Calculated properties

We ran MEAM (force field) on MnFeNi6 [P4/mmm, no. 123] and found that its GH is 78.85 GPa, its VRH Young's modulus is 206.6 GPa, its C11 is 293.2 GPa, its C12 is 100.8 GPa, its C13 is 148.0 GPa and its C33 is 252.1 GPa.

We ran DFT-r2SCAN on Cd2HgS2Se [P3m1, no. 156] and found that its GH is 15.59 GPa, its VRH Young's modulus is 42.85 GPa, its C11 is 83.30 GPa, its C12 is 45.90 GPa and its C13 is 41.20 GPa.

When HfZrSnS6 [P3m1, no. 156] is calculated with PET-OMAD-S+D3(BJ) (machine-learned potential), the GH is 30.66 GPa, the VRH Young's modulus is 75.66 GPa, the C11 is 138.1 GPa, the C12 is 32.16 GPa, the C13 is 18.36 GPa and the C33 is 56.15 GPa.

When YIrC2 [Amm2] is calculated with PET-OMat-S (machine-learned potential), the GH is 74.27 GPa, the VRH Young's modulus is 194.5 GPa, the ν_VRH is 0.309, the longitudinal sound speed in the polycrystalline material is 5.376 km/s, the vt (polycrystal) is 2.825 km/s and the elastic-constant Debye temperature TD is 393.9 K.

We ran PET-MAD-S 1.6 (machine-learned potential) on WMoO6 [P2_1, no. 4] and found that its GH is 47.41 GPa and its VRH Young's modulus is 115.6 GPa.

When β-Co is calculated with CHGNet 0.3.0 (machine-learned potential), the GH is 45.79 GPa, the VRH Young's modulus is 122.0 GPa, the C11 is 146.2 GPa, the C12 is 108.3 GPa, the C44 is 81.51 GPa and the ν_VRH is 0.332. Experiment gives it a Young's modulus of 199.7 GPa (β (fcc), 298 K), a C11 of 225 GPa (298 K), a C12 of 160 GPa (298 K), a C44 of 92 GPa (298 K) and a Poisson's ratio of 0.337 (β (fcc), 298 K). Experiment gives Co (P63/mmc) a shear modulus of 76.532 GPa.

We ran MACE-MPA-0 (machine-learned potential) on SrPbSe2 [R-3m, no. 166] (cell parameters taken from CaPbSe2) and found that its GH is 27.55 GPa, its VRH Young's modulus is 71.83 GPa, its C11 is 96.76 GPa, its C12 is 34.19 GPa, its C13 is 51.20 GPa and its C33 is 82.42 GPa.

When Al4P2AsSb [Cm, no. 8] (cell parameters taken from Ga4P2AsSb) is calculated with DFT-PBEsol, the GH is 38.86 GPa, the VRH Young's modulus is 99.70 GPa, the ν_VRH is 0.283, the longitudinal sound speed in the polycrystalline material is 6.189 km/s and the vt (polycrystal) is 3.405 km/s.

We ran PET-OMAD-S (machine-learned potential) on hexagonal BaCl2 and found that its GH is 14.86 GPa, its VRH Young's modulus is 39.27 GPa, its C11 is 57.05 GPa, its C12 is 31.22 GPa, its C13 is 25.29 GPa and its C33 is 53.00 GPa.

When Sc6AlN7 [Immm, no. 71] is calculated with SevenNet-0+D3(BJ) (machine-learned potential), the GH is 117.3 GPa and the VRH Young's modulus is 298.4 GPa.

When SiC [R-3m] is calculated with GFN1-xTB (tight binding), the GH is 124.9 GPa, the VRH Young's modulus is 309.2 GPa, the C11 is 381.9 GPa, the C12 is 105.6 GPa and the C13 is 84.89 GPa. Experimentally, SiC (alpha, P63mc) has a shear modulus of 192 GPa (293 K). Experimentally, SiC (α, P63mc) has a Young's modulus of 483 GPa.

We ran SevenNet-l3i5 (machine-learned potential) on Pb2HfTiO6 [Fm-3m, no. 225] and found that its GH is 58.47 GPa, its VRH Young's modulus is 157.2 GPa, its C11 is 291.6 GPa, its C12 is 105.9 GPa and its C44 is 42.52 GPa.

We ran SevenNet-l3i5 (machine-learned potential) on MnZn2O3 [Cm, no. 8] and found that its GH is 28.21 GPa, its VRH Young's modulus is 77.78 GPa, its highest Gamma-point phonon wavenumber of the calculated cell is 489.7 cm-1, its ν_VRH is 0.379, its longitudinal sound speed in the polycrystalline material is 5.385 km/s and its vt (polycrystal) is 2.381 km/s.

When 2H-CuScO2 is calculated with DFT (LDA), the GH is 47.57 GPa, the VRH Young's modulus is 130.0 GPa, the C11 is 232.7 GPa, the C12 is 79.77 GPa and the C13 is 121.9 GPa.

When ZrSn3S8 [P-3m1, no. 164] (cell parameters taken from ZrSn3Se8) is calculated with rVV10, the GH is 12.17 GPa, the VRH Young's modulus is 27.90 GPa, the C11 is 76.33 GPa, the C12 is 15.62 GPa and the C13 is 0.61 GPa.

We ran MEAM (force field) on hcp Ti and found that its GH is 45.55 GPa, its VRH Young's modulus is 120.1 GPa, its C11 is 170.6 GPa, its C12 is 80.59 GPa, its C13 is 74.96 GPa and its C33 is 187.3 GPa. In the lab, it shows a shear modulus of 44.8 GPa (polycrystal, 298 K), a Young's modulus of 110 GPa (annealed), a C11 of 162 GPa (hcp alpha, single crystal, ultrasonic), a C12 of 92 GPa (hcp, single crystal, 298 K), a C13 of 69 GPa (α, hexagonal close-packed, single crystal, 298 K, adiabatic) and a C33 of 180.7 GPa (single crystal, 300 K).

We ran MACE-MPA-0+D3(BJ) (machine-learned potential) on SnSiO4 [P2_1, no. 4] and found that its GH is 26.79 GPa, its VRH Young's modulus is 61.32 GPa, its ν_VRH is 0.145, its longitudinal sound speed in the polycrystalline material is 4.039 km/s, its vt (polycrystal) is 2.603 km/s and its elastic-constant Debye temperature TD is 346.9 K.

When Hg3SeTe2 [P3m1] is calculated with PET-OMAD-S (machine-learned potential), the GH is 11.85 GPa, the VRH Young's modulus is 32.55 GPa, the C11 is 63.53 GPa, the C12 is 34.07 GPa, the C13 is 30.19 GPa and the C33 is 68.80 GPa.

When Hf2ZrC2N [P3m1, no. 156] is calculated with PET-OMat-S (machine-learned potential), the GH is 167.6 GPa, the VRH Young's modulus is 406.7 GPa, the C11 is 459.9 GPa, the C12 is 123.4 GPa, the C13 is 129.7 GPa and the C33 is 442.8 GPa.

We ran DFT-PBEsol on Hg2STe [P-4m2, no. 115] (remark: doubtful) and found that its GH is 11.94 GPa, its VRH Young's modulus is 33.16 GPa, its C11 is 73.62 GPa, its C12 is 31.69 GPa, its C13 is 43.62 GPa and its C33 is 59.56 GPa.

We ran DFT-r2SCAN on antiperovskite Ca3SnO [Pm-3m, no. 221] and found that its GH is 51.38 GPa, its VRH Young's modulus is 120.1 GPa, its C11 is 120.6 GPa, its C12 is 30.36 GPa and its C44 is 56.05 GPa.

When WRu2Co3 [P3m1] is calculated with MACE-MPA-0 (machine-learned potential), the GH is 98.25 GPa, the VRH Young's modulus is 259.8 GPa, the C11 is 399.1 GPa, the C12 is 196.4 GPa, the C13 is 152.4 GPa and the C33 is 396.4 GPa.

When Ni4AgCuSn2 [R-3m, no. 166] is calculated with MACE-MPA-0 (machine-learned potential), the GH is 29.14 GPa, the VRH Young's modulus is 81.78 GPa, the C11 is 229.1 GPa, the C12 is 112.1 GPa, the C13 is 88.57 GPa and the C33 is 229.0 GPa.

We ran MACE-MPA-0 (machine-learned potential) on Sc2ZnGeO6 [P-6m2, no. 187] and found that its GH is 42.05 GPa, its VRH Young's modulus is 114.2 GPa, its C11 is 209.8 GPa, its C12 is 145.5 GPa, its C13 is 105.7 GPa and its C33 is 135.8 GPa.